* wurtzite ZnS: DFT (r2SCAN) computed smallest direct gap 2.791 eV [experiment: band gap 3.91 eV (2H, 2 K, gap at Gamma)]
* SrPbTi2O6 in Cmcm: MACE-MPA-0 (machine-learned potential) formation energy -2.87 eV per atom
* Mg3N2O8 in P21/c: mBJ mean electron effective mass 0.78 electron masses
* γ-CuCl: DFT-PBE mean electron effective mass 0.22 electron masses [experiment: electron mass 0.43 m_e (experimental value from a literature table)]
* WN in P6_3/mmc: WC density of states within about 0.2 eV of the Fermi level 0.391 states/eV per atom, mean Fermi velocity 8.172 10⁵ m/s
* InAl2As2Sb in Imm2: DFT-PBEsol lowest optical phonon at the zone centre (negative if imaginary) 50.16 cm⁻¹
* rock-salt HfN: DFT (LDA) elastic constant C44 127.8 GPa, Poisson's ratio (Hill average) 0.259, longitudinal speed of sound in a polycrystal 6.169 km/s, transverse speed of sound in a polycrystal 3.518 km/s, elastic Debye temperature 521.4 K [experiment: C44 150 GPa (rock salt), Poisson's ratio 0.25 (cubic), Debye temperature 421 K (calorimetric)]
* Cd2Zn2S3Se in P3m1, keeping the Mg2Zn2S3Se lattice: HSE06@PBE computed band gap 2.25 eV